- CsRbBa₂I₆ (P4/mmm, No. 123), at 2 GPa: PBEsol lattice parameter a 6.391 Å, lattice parameter c 12.78 Å, calculated density 3.989 g/cm³, avg. NN distance rNN 3.457 Å, average nearest-neighbor distance at the 6-coordinate Ba site 3.196 Å
- TiB (Pnma), +1.6% biaxial strain in the (001) plane: r2SCAN N(E) within ~0.2 eV of EF 0.458 states/eV per atom
- NbMoSi₄ (Cmmm, No. 65): PBEsol (remark: without LO-TO splitting) highest-frequency Γ mode without LO–TO splitting 392 cm⁻¹
- HfN (hafnium mononitride) (P6₃/mmc, No. 194), under uniaxial strain of -1.6% in the [0001] direction: r2SCAN atomic volume 11.4 Å³ per atom [measured: unstrained HfN (Fm-3m): volume = 11.53 Å³/atom (diffraction)]
- PdIrSi₂ (P2₁/m, No. 11): PBE ΔHf -0.65 eV/atom
- Sr2HfSnO6 (P4/mbm): PBE ΔHf -2.81 eV/atom
- Mo (molybdenum): EAM (force field) atomic volume 15.6 Å³ per atom [measured: volume = 15.58 Å³/atom (diffraction)]
- Si₅C₃ (P-43m, No. 215), (001) plane strained biaxially by +3%: PBEsol atomic volume 12.9 Å³ per atom
- rutile germanium oxide (P4₂/mnm, No. 136): PBEsol hole eff. mass (directional harmonic avg.) 1.282 m0
- Fe₂Pt₂Ni (I4mm, No. 107): PET-OMat-S (machine-learned potential) (remark: without LO-TO splitting) highest-frequency Γ mode without LO–TO splitting 263 cm⁻¹
- TiSnGe₂O₈ (Cmmm, No. 65): PBEsol hole eff. mass (directional harmonic avg.) 1.464 m0, isotropic shear modulus μ (Hill approximation) 113.6 GPa, Hill-averaged Young's modulus 290.6 GPa, Poisson's ratio νH in the Hill approximation 0.279, longitudinal sound speed in the polycrystalline material 7.944 km/s
- YFeCu (Imma): PBE calculated density 6.981 g/cm³, avg. NN distance rNN 2.707 Å, lattice parameter c 7.530 Å, average nearest-neighbor distance at the 6-coordinate Fe site 2.588 Å
- RbLiMgF₄ (P4/mmm, No. 123), at 2 GPa: LDA (remark: doubtful) hole eff. mass (directional harmonic avg.) 3.089 m0
- Ba₂LaTaO₆ (Fm-3m, No. 225): PBE computed band gap 3.60 eV
- monoclinic caustic soda: PBEsol me* 0.46 m0
- FeTaF₆ (P4₂/mcm, No. 132): PBE+U ΔHf -2.98 eV/atom
- rock-salt lanthanum monoarsenide (Fm-3m, No. 225), at 1 GPa: PET-OMat-S (machine-learned potential) atomic volume 29.3 Å³ per atom [measured: LaAs (Fm-3m) at ambient pressure: volume = 29.09 Å³/atom (diffraction)]
- cubic gallium(III) nitride, +3% biaxial strain parallel to (110), zero out-of-plane strain: r2SCAN me* 0.15 m0 [measured: unstrained GaN (zincblende, F-43m): electron mass = 0.15 m_e (band edge)]
- Pb₂FeTaO₆ (lead ferrotantalate) (Pmm2, No. 25), at 1.5 GPa: PBE N(E) within ~0.2 eV of EF 0.265 states/eV per atom, spin polarisation near the Fermi level -52.38 %, highest spin moment of any atom 3.540 Bohr magnetons [measured: Pb2FeTaO6 (alloy, R3m) at ambient pressure: ordered moment = 3.08 μB (for Fe, 10 K, neutron powder diffraction)]
- W₂MoCrN₄ (Cm, No. 8), +1.5% biaxial strain parallel to (100), zero out-of-plane strain: PBEsol (remark: doubtful) N(E) within ~0.2 eV of EF 0.517 states/eV per atom
- FeBi₂SnO₆ (Cm, No. 8): SevenNet-0 (machine-learned potential) (remark: not the ground state; without LO-TO splitting) highest-frequency Γ mode without LO–TO splitting 597 cm⁻¹
- InGaPSb (R3m, No. 160): PBE atomic volume 28.4 Å³ per atom
- RhTe₂ (rhodium ditelluride) (Pnnm, No. 58), under uniaxial strain of +1% in the [010] direction: PBE (remark: doubtful: the average over energy may be far from the value at the Fermi level itself, and can even change the other way) N(E) within ~0.2 eV of EF 0.777 states/eV per atom
- VNi₂ (I4/mmm, No. 139): WC N(E) within ~0.2 eV of EF 0.759 states/eV per atom, Fermi velocity averaged over the Fermi surface 2.354 10⁵ m/s